First-principles data

At the MACE-MPA-0 (machine-learned potential) level, ScInO₃ (space group P3m1) ((1,1) superlattice) shows an atomic volume of 12 Å3/atom.

At the DFT-LDA level, Li₂SrTaNbO₇ (space group I4mm) ((1,1) superlattice) shows an atomic volume of 12 Å3/atom.

According to MACE-MPA-0 (machine-learned potential), CaCdAsH (space group P4/mmm) (2 + 2 superlattice) has an atomic volume of 20 Å3/atom.

In experiments on SrSi2 (I41/amd), the volume is 22.63 Å³/atom (diffraction). According to DFT (PBEsol), β-SrSi2 (space group I41/amd) has an atomic volume of 22 Å3/atom.

At the AM05 level, LiAgF (space group P2/m) ((1,1) superlattice) shows an atomic volume of 13 Å3/atom.

According to DFT (r2SCAN), strontium manganese trioxide (space group P6₃/mmc) has an atomic volume of 12 Å3/atom.

At the DFT-LDA level, HgZnSe₂ (space group R3m) shows an atomic volume of 25 Å3/atom.

As measured, BaTiO3 (Pm-3m) has a volume of 13.61 Å³/atom (diffraction). At the PET-OMAD-S (machine-learned potential) level, cubic barium metatitanate shows an atomic volume of 13 Å3/atom.

According to GFN1-xTB (tight binding), AlInPAs (space group R3m) has an atomic volume of 24 Å3/atom.

At the DFT (PBEsol) level, NiV₂ (space group Fm3̄m) shows an atomic volume of 14 Å3/atom.

When Ni (Fm-3m) is measured, the volume is 10.94 Å³/atom (293 K, diffraction). According to PET-OMat-S (machine-learned potential), hcp nickel (space group P6₃/mmc) has an atomic volume of 11 Å3/atom.

Measurements on Ca (Fm-3m) find a volume of 43.63 Å³/atom (299 K, diffraction). According to PET-MAD-S 1.6 (machine-learned potential), fcc calcium metal (space group Fm3̄m) has an atomic volume of 43 Å3/atom.

Experiment gives AgNbO3 (Pbcm) a volume of 12.15 Å³/atom (292 K, diffraction). At the DFT (PBEsol) level, AgNbO3 (space group R-3c) shows an atomic volume of 12 Å3/atom.

According to r²SCAN+D3(BJ), ZrSnSe₄ (space group C2/m) has an atomic volume of 26 Å3/atom.

At the PET-MAD-S 1.6 (machine-learned potential) level, ZrTiMo₂N₄ (space group Pmm2) ((2,2) superlattice) shows an atomic volume of 10 Å3/atom.

According to DFT-LDA, Ta₆SnSb (space group Pm3̄) ((1,1) superlattice) has an atomic volume of 18 Å3/atom.